SOGGA gives ordered In₀.₅Al₁.₅O₃ in Cm a volume of 11 Å³ per atom.
PBE0 predicts that BeMnO₄Zn₂ in I-42m (on the lattice of MgBeZn2O4) has a magnetic moment of 0.6 μB per atom.
PBEsol+D3 gives ordered In₀.₅Ga₀.₅Se in C2/c (remark: doubtful: it relaxed to a cell whose proportions differ from the given one's by over 8%) a theoretical band gap of 0.0 eV.
GGA-PBEsol gives BeCd2ZnS4 in R3m a lowest optical phonon at the zone centre (negative if imaginary) of 33.67 cm⁻¹, a mean electronic relative permittivity of 6.095, a mean lattice thermal conductivity at 300 K of 4.194 W/(m K), a lattice thermal conductivity across the c axis at 300 K of 4.949 W/(m K), a mean lattice thermal conductivity at 300 K with a single isotope of each element of 4.329 W/(m K) and a long-wavelength refractive index (mean over directions) of 2.469.
GGA-PBEsol gives Co₄CuY₅ in P4/mmm a lowest optical phonon at the zone centre (negative if imaginary) of 43.86 cm⁻¹.
GGA-PBEsol predicts that Mo₂Nb₆Pt₃W in Immm has a density of 12.81 g/cm³, a mean distance to the nearest neighbour of 2.739 Å, a lattice constant a of 4.519 Å, a lattice constant b of 6.399 Å and a lattice constant c of 13.62 Å.
r²SCAN predicts that BaNbO₆ScSr in Cm has a lattice constant a of 9.981 Å, a lattice constant b of 5.771 Å, a lattice constant c of 5.781 Å, a density of 5.611 g/cm³, a mean distance to the nearest neighbour of 2.141 Å and a β of the conventional cell of 125.3 °.
Experiment gives AuCs (Pm-3m) a volume of 38.71 Å³/atom (diffraction). HSE gives AuCs in Fm-3m a volume of 52 Å³ per atom.
GGA-PBEsol predicts that GeMoSi₃V in Cm (remark: without LO-TO splitting) has a highest zone-center phonon of 401 cm⁻¹.
GGA-PBEsol predicts that BeMgSe₂ in I-42d has a bulk modulus of 61 GPa.
GGA-PBEsol predicts that Al₂As₂BP in P3m1 has a formation energy of -0.1 eV per atom.
PBEsol+DMFT gives Mn₄Pd₃Pt in I4/mmm (-2.4% uniaxial strain along [100]) a largest lasting moment of a d shell in the paramagnet of 3.948 μB and a largest instantaneous moment of a d shell of 4.038 μB.
HSE12s gives ordered Pd₄Te₀.₅S₀.₅ in P-4 (-1.6% biaxial strain in the (001) plane) a volume of 16 Å³ per atom.
HSE gives FeV₅ in Cmmm a formation energy of 0.1 eV per atom.
r²SCAN predicts that LaMg₄Y in F-43m (-1.5% biaxial strain in the (110) plane) (remark: without LO-TO splitting) has a highest zone-center phonon of 328 cm⁻¹.
optB86b-vdW+SOC predicts that GeRu₆Si₂ in P-62m (on the lattice of Pd6GeSi2) has a magnetic moment of 0.1 μB per atom.
optB88-vdW+SOC gives L12 CrNi₃ a theoretical band gap of 0.0 eV.
GGA-PBEsol predicts that CCuNSe in P6₃mc (on the lattice of CuCNS) (remark: without LO-TO splitting) has a highest zone-center phonon of 2256 cm⁻¹.
r²SCAN predicts that BaGaMg in P4/nmm has a formation energy of -0.4 eV per atom.
GGA-PBEsol predicts that BiCsF₆K₂ in R3 (at 6 GPa) has a theoretical smallest direct gap of 4.837 eV.
r²SCAN+rVV10 gives PtAlF6 in C2/m a formation energy of -2.4 eV per atom.
PET-OMAD-S (machine-learned potential) gives In₂LiSbTe₂ in I-4m2 (-0.75% biaxial strain in the (110) plane) a volume of 33 Å³ per atom.
r²SCAN predicts that BeMg3SeTeS2 in Cm (remark: doubtful) has a hole mass (harmonic mean over directions) of 0.591 m_e.
HISS predicts that C₂NbTi₂ in R-3m has a volume of 12 Å³ per atom.